Computed values

PBE+D4 predicts that In2AlPSb2 (space group P3m1) has a shear modulus (Hill average) of 24.45 GPa, a Young's modulus (Hill average) of 63.37 GPa, an elastic constant C11 of 88.48 GPa, an elastic constant C12 of 35.65 GPa, an elastic constant C13 of 29.43 GPa and an elastic constant C33 of 99.84 GPa.

GFN1-xTB (tight binding) gives intermetallic LiPd7 (space group Fm-3m) a shear modulus (Hill average) of 22.35 GPa, a Young's modulus (Hill average) of 63.29 GPa, an elastic constant C11 of 145.3 GPa, an elastic constant C12 of 116.1 GPa, an elastic constant C44 of 29.70 GPa and a Poisson's ratio (Hill average) of 0.416.

MACE-MPA-0 (machine-learned potential) gives LuRh2As2 (lutetium rhodium arsenide) (space group P4/nmm) (remark: doubtful: it relaxed to a cell whose proportions differ from the given one's by over 8%) a shear modulus (Hill average) of 14.54 GPa, a Young's modulus (Hill average) of 41.96 GPa, an elastic constant C11 of 136.7 GPa, an elastic constant C12 of 124.7 GPa, an elastic constant C13 of 111.8 GPa and an elastic constant C33 of 133.3 GPa.

PET-OMAD-S (machine-learned potential) predicts that ordered Cd0.5Zn0.5WO4 (space group P2) has a shear modulus (Hill average) of 39.32 GPa, a Young's modulus (Hill average) of 107.3 GPa, a Poisson's ratio (Hill average) of 0.365, a longitudinal speed of sound in a polycrystal of 4.825 km/s, a transverse speed of sound in a polycrystal of 2.227 km/s and an elastic Debye temperature of 328.5 K.

DFT (PBE) predicts that molybdic oxide (MoO3) (space group Pm-3m) (lattice fixed to that of OsO3) has a shear modulus (Hill average) of 116.9 GPa, a Young's modulus (Hill average) of 302.4 GPa, an elastic constant C12 of 59.71 GPa, an elastic constant C44 of 59.99 GPa, a transverse speed of sound in a polycrystal of 5.128 km/s and an elastic Debye temperature of 716.6 K. When unstrained MoO3 (Pnma) is measured, the Debye temperature is 340 K (calorimetric, specific heat).

PBE+D3(BJ) gives ZrSSe (space group P-3m1) a shear modulus (Hill average) of 26.35 GPa, a Young's modulus (Hill average) of 63.93 GPa, an elastic constant C11 of 118.5 GPa, an elastic constant C12 of 22.47 GPa, an elastic constant C13 of 10.11 GPa and an elastic constant C33 of 47.55 GPa.

SevenNet-0 (machine-learned potential) gives Ir2RhNiAl4 (space group P4mm) a shear modulus (Hill average) of 34.49 GPa, a Young's modulus (Hill average) of 97.43 GPa, an elastic constant C11 of 213.0 GPa, an elastic constant C12 of 192.8 GPa, an elastic constant C13 of 161.5 GPa and an elastic constant C33 of 214.5 GPa.

PET-MAD-S 1.6 (machine-learned potential) gives B3Al2P3As2 (space group Imm2) a shear modulus (Hill average) of 76.58 GPa and a Young's modulus (Hill average) of 186.2 GPa.

PET-OMat-S (machine-learned potential) predicts that Al3SbAs2 (space group Imm2) has a shear modulus (Hill average) of 35.53 GPa, a Young's modulus (Hill average) of 89.08 GPa, a Poisson's ratio (Hill average) of 0.254, a Vickers hardness (empirical estimate) of 5.365 GPa, a longitudinal speed of sound in a polycrystal of 5.316 km/s and a transverse speed of sound in a polycrystal of 3.054 km/s.

Stillinger-Weber (force field) gives ordered Hg0.5Zn0.5S (space group P3m1) a shear modulus (Hill average) of 27.99 GPa, a Young's modulus (Hill average) of 75.69 GPa, an elastic constant C11 of 129.2 GPa, an elastic constant C12 of 66.70 GPa, an elastic constant C13 of 62.15 GPa and an elastic constant C33 of 127.1 GPa.

MACE-MPA-0 (machine-learned potential) predicts that ordered ZnS0.5Se0.25Te0.25 (space group P3m1) has a shear modulus (Hill average) of 22.94 GPa, a Young's modulus (Hill average) of 60.32 GPa, an elastic constant C11 of 85.13 GPa, an elastic constant C12 of 42.63 GPa, an elastic constant C13 of 31.01 GPa and an elastic constant C33 of 110.7 GPa.

DFT (PBEsol) predicts that ordered ZnS0.25Te0.75 (space group Pmm2) has a shear modulus (Hill average) of 25.81 GPa, a Young's modulus (Hill average) of 67.01 GPa, a Poisson's ratio (Hill average) of 0.298, a longitudinal speed of sound in a polycrystal of 4.043 km/s and a transverse speed of sound in a polycrystal of 2.167 km/s.

PBE+D3(BJ) gives 2H ε-gallium(II) selenide a shear modulus (Hill average) of 19.47 GPa, a Young's modulus (Hill average) of 48.27 GPa, an elastic constant C11 of 92.43 GPa, an elastic constant C12 of 25.01 GPa and an elastic constant C13 of 11.32 GPa. In experiments on it, the C11 is 103 GPa (295 K, ultrasound), the C12 is 29 GPa (295 K, ultrasound) and the C13 is 12 GPa (295 K, ultrasound).

PET-MAD-S 1.6 (machine-learned potential) predicts that PbGeC2 (space group P3m1) (lattice fixed to that of PbSiC2) has a shear modulus (Hill average) of 91.63 GPa, a Young's modulus (Hill average) of 234.4 GPa, an elastic constant C11 of 304.2 GPa, an elastic constant C12 of 115.1 GPa, an elastic constant C13 of 92.70 GPa and an elastic constant C33 of 384.9 GPa.

PET-MAD-S 1.6+D3(BJ) (machine-learned potential) predicts that Li2BiVO6 (lithium bismuth vanadium oxide) (space group R3) has a shear modulus (Hill average) of 61.51 GPa, a Young's modulus (Hill average) of 156.6 GPa, an elastic constant C11 of 199.9 GPa, an elastic constant C12 of 62.52 GPa, an elastic constant C13 of 70.70 GPa and an elastic constant C33 of 230.0 GPa.

MACE-MPA-0 (machine-learned potential) gives Sc2ZnGeO6 (space group P-6m2) a shear modulus (Hill average) of 42.05 GPa, a Young's modulus (Hill average) of 114.2 GPa, an elastic constant C11 of 209.8 GPa, an elastic constant C12 of 145.5 GPa, an elastic constant C13 of 105.7 GPa and an elastic constant C33 of 135.8 GPa.